| Crystal | Space group | Case | Functional | Remark | Result | lab value |
|---|---|---|---|---|---|---|
| orthorhombic CoGePtSi | Pmn2_1 | - | DFT-PBE | - | V/N 14 Å³ per atom | - |
| hexagonal ordered AlSe0.5S0.5 | P-6m2 | +0.75% isotropic strain within the (0001) plane | PBE+D3(BJ) | - | out-of-plane strain normal to (0001) -0.393 % | - |
| rock-salt copper(I) chloride | - | - | DFT-PBEsol | - | calculated band gap E_g 0.4 eV | CuCl (F-43m): band gap = 3.4 eV (direct) |
| CdAuSb | P4/nmm | - | WC | - | Fermi-level density of states 0.283 states/eV per atom | - |
| tetragonal CaCd6Hf | P4/mmm | +0.8% uniaxial strain parallel to [100] | DFT-PBEsol | - | c 4.500 angstrom; crystal density 8.507 g cm⁻³; mean NN distance 3.031 angstrom; shortest Ca–X distance (X in the first shell) 3.098 angstrom; longest Ca bond length in the first coordination shell 3.216 angstrom; average lateral strain -0.199 % | - |
| orthorhombic ZrO2 (zirconium dioxide) | Pca2_1 | - | PBE0@PBE | - | calculated min. direct gap 6.755 eV | ZrO2 (monoclinic, P21/c): smallest direct gap = 5.3 eV (electron energy loss spectroscopy) |
| cubic VSe (vanadium monoselenide) | Fm-3m | - | DFT-PBEsol | not the ground state | bulk modulus B_0 80 GPa | - |
| orthorhombic Ir2O8RuTi | Cmm2 | - | SCAN | - | N(E) within ~0.4 eV of E_F 0.451 states/eV per atom | - |
| hexagonal AlBNP | P-6m2 | -2% isotropic strain within the (0001) plane | PET-OMat-S+D3(BJ) (machine-learned potential) | - | V/N 13 Å³ per atom | - |
| trigonal SSeW | P-3m1 | - | DFT (LDA) | - | calculated band gap E_g 0.7 eV | SSeW (P3m1): optical gap = 1.84 eV (film, 1 layer, photoluminescence band centre) |
| triclinic Al9NbW2 | P-1 | - | SCAN | - | N(E) within ~0.4 eV of E_F 0.240 states/eV per atom | - |
| Li2GaAlO4 | Pc | - | SevenNet-0 (machine-learned potential) | - | ΔE_f -2.4 eV per atom | - |
| tetragonal I5Pb2Rb | I4/mcm | at 2 GPa | DFT-PBEsol | - | calculated band gap E_g 1.8 eV | - |
| hexagonal Ba6GeN2Te | P-6m2 | -1% isotropic strain within the (0001) plane | DFT-PBE | - | V/N 33 Å³ per atom | - |
| CuPt-ordered Ga0.5Al0.5As | R3m | +3.6% strain along the [0001] axis, no transverse cell relaxation | DFT-PBEsol | - | minimum optical phonon frequency ω_min at the Γ point (imaginary modes negative) 67.94 1/cm | - |
| monoclinic GaK3Se3 | P2_1/c | -4.5% biaxial strain in (010), no Poisson relaxation | DFT-PBE | - | mean NN distance 2.736 angstrom; shortest K–X distance (X in the first shell) 3.118 angstrom; longest K bond length in the first coordination shell 4.188 angstrom | - |
| rhombohedral PbS3Si | R3c | +2% uniaxial strain parallel to [0001] | DFT-PBEsol | - | V/N 27 Å³ per atom | - |
| LuNi2 Laves phase | Fd-3m | +1.6% uniaxial strain along [001] | PW91 | - | N(E) within ~0.2 eV of E_F 0.678 states/eV per atom | - |
| 2H-Si0.5Ge0.5 | - | - | DFT-PBE | - | crystal density 3.814 g cm⁻³; mean NN distance 2.420 angstrom; cell parameter a 3.943 angstrom; c 6.512 angstrom; minimum nearest-neighbour distance for Si 2.420 angstrom | - |
| rhombohedral ordered Sc0.625Al0.375N | R-3m | at 8 GPa | DFT-PBEsol | - | V/N 10 Å³ per atom | - |
| AuSn2 | Fm-3m | - | DFT-PBEsol | doubtful | ⟨v_F⟩ 9.601 10⁵ m/s | - |
| orthorhombic Hf2N4TiV | Cmmm | - | DFT-PBEsol | - | cell parameter a 6.152 angstrom; lattice parameter b 8.695 angstrom; c 3.085 angstrom; crystal density 10.30 g cm⁻³; mean NN distance 2.171 angstrom; shortest Hf–X distance (X in the first shell) 2.174 angstrom | - |
| cubic AgAlFeNi | F-43m | - | DFT (LDA) | - | magnetization M 0.8 Bohr magnetons per atom | - |
| trigonal CrS2Se2W | P3m1 | -3% isotropic strain within the (0001) plane | PBE+D3(BJ) | - | V/N 17 Å³ per atom | - |